Simulation summary

Task: estimate the rev-vdW-DF2 result for AlB₃N₂P₂ [P3m1, trigonal].
Answer: formation energy -0.24 eV atom⁻¹

Task: estimate the r2SCAN meta-GGA result for GaB3N2Sb2 [Pmm2] (remark: doubtful: it includes the strain energy of another functional's geometry).
Answer: formation energy 0.49 eV atom⁻¹

Q: What does DFT (PBE) give for EuGe2-type strontium digermanide?
A: The formation energy is -0.49 eV atom⁻¹.

Q: What does MACE-MPA-0 (machine-learned potential) give for AgLi₆BiO₆ [R-3m, rhombohedral]?
A: The formation energy is -1.57 eV atom⁻¹.

Q: What does PET-OMat-S (machine-learned potential) give for LaCrGe₂ [Cmcm, orthorhombic]?
A: The formation energy is -0.42 eV atom⁻¹.

Task: estimate the DFT (PBEsol) result for HfAl₂ [Fd-3m, cubic].
Answer: formation energy -0.45 eV atom⁻¹

Task: estimate the DFT (PBE) result for Ba2TiSnO6 [P4/mmm].
Answer: formation energy -2.61 eV atom⁻¹

Task: estimate the PET-OMat-S (machine-learned potential) result for TiPtSe₄ [P2/m, monoclinic] (remark: doubtful: it includes the strain energy of another functional's geometry).
Answer: formation energy -0.67 eV atom⁻¹

Q: What does revPBE give for Heusler AuCuZn2 [Fm-3m]?
A: The formation energy is -0.19 eV atom⁻¹.

Q: What does r2SCAN meta-GGA give for K₂ZrWO₆ [P4/mmm, tetragonal] (remark: doubtful: it includes the strain energy of another functional's geometry)?
A: The formation energy is -2.69 eV atom⁻¹.

Q: What does r2SCAN meta-GGA give for CaHf₄O₈ [R-3m, rhombohedral] (remark: doubtful: it includes the strain energy of another functional's geometry)?
A: The formation energy is -3.37 eV atom⁻¹.

Q: What does revPBE+D3(BJ) give for stishovite (SiO2) [P42/mnm] (remark: doubtful: it includes the strain energy of another functional's geometry)?
A: The formation energy is -2.67 eV atom⁻¹.
When it is measured, the formation enthalpy is -874.4 kJ/mol (stishovite, 298 K).

Q: What does r2SCAN meta-GGA give for Pb₂ZnH₆ [I4/mmm, tetragonal] (remark: doubtful: it includes the strain energy of another functional's geometry)?
A: The formation energy is 0.38 eV atom⁻¹.

Task: estimate the SevenNet-0 (machine-learned potential) result for CsCl-type IrGa [Pm-3m].
Answer: formation energy -0.41 eV atom⁻¹
In experiments on it, the formation enthalpy is -86.6 kJ/mol, or -0.4488 eV/atom (298 K, direct synthesis calorimetry).

Q: What does r2SCAN meta-GGA give for LaZrNO₂ [Pmma, orthorhombic]?
A: The formation energy is -2.98 eV atom⁻¹.

Task: estimate the PET-MAD-S 1.6 (machine-learned potential) result for Ti₂CuAl [Pmmm, orthorhombic].
Answer: formation energy -0.25 eV atom⁻¹

Q: What does PBE+U give for K₃NiSi₂O₇ [P6₃/mmc, hexagonal]?
A: The formation energy is -2.38 eV atom⁻¹.

Q: What does DFT-LDA give for Cs₂Zn₃ZrF₁₂ [R-3m, rhombohedral] (remark: doubtful: it includes the strain energy of another functional's geometry)?
A: The formation energy is -2.98 eV atom⁻¹.

Q: What does r2SCAN+SOC give for a nanosheet of Sn₂BiPCl₂?
A: The formation energy is -0.36 eV atom⁻¹.

Q: What does revTPSS give for Li₈ZrO₆ [R-3, rhombohedral] (remark: doubtful: it includes the strain energy of another functional's geometry)?
A: The formation energy is -2.25 eV atom⁻¹.
When it is measured, the formation enthalpy is -3564.8 kJ/mol, or -2.4631 eV/atom (298 K).

Q: What does r2SCAN meta-GGA give for ditantalum pentoxide (Ta₂O₅) [Pbam, orthorhombic] (remark: doubtful: it includes the strain energy of another functional's geometry)?
A: The formation energy is -2.96 eV atom⁻¹.
In experiments on Ta2O5 (β), the formation enthalpy is -489 kcal/mol (powder, 298.15 K, combustion bomb calorimetry).

Task: estimate the DFT (PBE) result for InGaAl2As2Sb2 [Pm].
Answer: formation energy -0.23 eV atom⁻¹

Task: estimate the DFT (PBEsol) result for BaSr₂Sn₃O₉ [P-3m1, trigonal] (remark: doubtful: it includes the strain energy of another functional's geometry).
Answer: formation energy -2.34 eV atom⁻¹

Task: estimate the revPBE result for HfWO5 [Amm2] (remark: doubtful: it includes the strain energy of another functional's geometry).
Answer: formation energy -2.44 eV atom⁻¹